Computed values

Calculations on HgAg2GeS4 (I-42m) (-1% equibiaxial strain in (001)) with HSE yield a calculated energy gap of 1.32 eV.

With optPBE-vdW, we obtain for Mo3Ge (P4/mmm) an average DOS within approximately ±0.2 eV of the Fermi level of 1.084 states/eV per atom and a ⟨vF⟩ of 3.728 10⁵ m/s.

Calculations on InMo2C (R3m) with r²SCAN yield an average DOS within approximately ±0.2 eV of the Fermi level of 0.550 states/eV per atom, a ⟨vF⟩ of 4.624 10⁵ m/s, a direction-averaged ωp of 4.848 eV, an intraband plasma energy for polarisation parallel to the basal plane of 5.506 eV, a Drude plasma energy ħω_p along the c axis of 3.141 eV and a direction-averaged ρλ of 11.48 10⁻¹⁶ Ω m².

With HSE, we obtain for Al5Rh3Ru2 (P4/mmm) an average DOS within approximately ±0.2 eV of the Fermi level of 0.216 states/eV per atom.

Calculations on AgK4RbSb2 (R-3m) with HSE yield a volume per atom of 38.6 Å3/atom.

With LDA, we obtain for Cd2HgZnSe4 (Cm) (+0.8% biaxial strain in the (001) plane) a volume per atom of 26.3 Å3/atom.

Calculations on BiGaMg2O6 (R3) ((10-10)-plane biaxial strain: -4.5%, cell clamped out of plane) with HSE yield a calculated minimum vertical band gap of 3.522 eV, an E_strained − E_unstrained of 60.40 meV atom⁻¹ and an average in-plane stress (tensile positive) of -21.29 GPa.

Calculations on La3Cs3TeS5 (Cm) with LDA yield a calculated energy gap of 2.28 eV.

With HSE12s, we obtain for CoIrSrB2 (I-4m2) a bulk modulus B0 of 104 GPa.

Calculations on W4S6TeSe (Cm) with GFN1-xTB (tight binding) (remark: doubtful: it relaxed to a cell whose proportions differ from the given one's by over 8%) yield a me* of 0.73 m₀.

Calculations on ScInS2 (R-3m) with GGA-PBEsol yield a formation energy from the elements of -1.35 eV/atom.

With BEEF-vdW, we obtain for Sn3TaS5Se3 (Pm) (remark: doubtful: it relaxed to a cell whose proportions differ from the given one's by over 8%) a formation energy from the elements of -0.52 eV/atom.

Calculations on TiV5W2 (I4/mmm) with HISS yield an average DOS within approximately ±0.2 eV of the Fermi level of 0.882 states/eV per atom.

With HISS, we obtain for tetragonal InTe (I4/mcm) a volume per atom of 32.9 Å3/atom. Measurements on InTe (Fm-3m) find a volume of 29.22 Å³/atom (diffraction).

Calculations on MgAg4P2 (P42/mnm) with r²SCAN yield an average DOS within approximately ±0.4 eV of the Fermi level of 0.105 states/eV per atom.

With HSE, we obtain for TiO (P-62m) (-0.8% equibiaxial strain in (10-10)) (remark: without LO-TO splitting) a highest Γ-point phonon frequency of 612 cm^-1.

With rMGGAC, we obtain for AgNa2I3 (Immm) a calculated energy gap of 3.42 eV.

Calculations on Sc2Cu3In2 (R-3m) with GGA-PBEsol (remark: without LO-TO splitting) yield a highest Γ-point phonon frequency of 238 cm^-1.

Calculations on CaZn3O4 (Pm-3m) with AM05 yield a volume per atom of 10.7 Å3/atom.

With SevenNet-l3i5 (machine-learned potential), we obtain for Pt4VMnMo2 (Cmmm) (in the unit cell of Ta2MnVPt4) a lowest zone-center optical phonon frequency (negative if imaginary) of -47.20 cm^-1.

Calculations on Zr3N2 (R-3m) (at 3 GPa) with AM05 (remark: doubtful: the average over energy may be far from the value at the Fermi level itself, and can even change the other way) yield an average DOS within approximately ±0.2 eV of the Fermi level of 0.546 states/eV per atom.

Calculations on BN (Fmm2) (at 1 GPa) with GW (G0W0@HSE06) yield a calculated energy gap of 5.28 eV. As measured, BN (phase not stated) at ambient pressure has a band gap of 6.4 eV (300 K, indirect).

Calculations on NiPtZr2Ge2 (R3m) with GGA-PBEsol (remark: without LO-TO splitting) yield a highest Γ-point phonon frequency of 246 cm^-1.

With PET-OMat-S (machine-learned potential), we obtain for Al3Fe4 (I4/mmm) a GH of 63.33 GPa, an E_Hill of 161.2 GPa, a single-crystal elastic constant C11 of 152.2 GPa, a single-crystal elastic constant C12 of 93.12 GPa, a single-crystal elastic constant C13 of 104.2 GPa and a single-crystal elastic constant C33 of 160.0 GPa.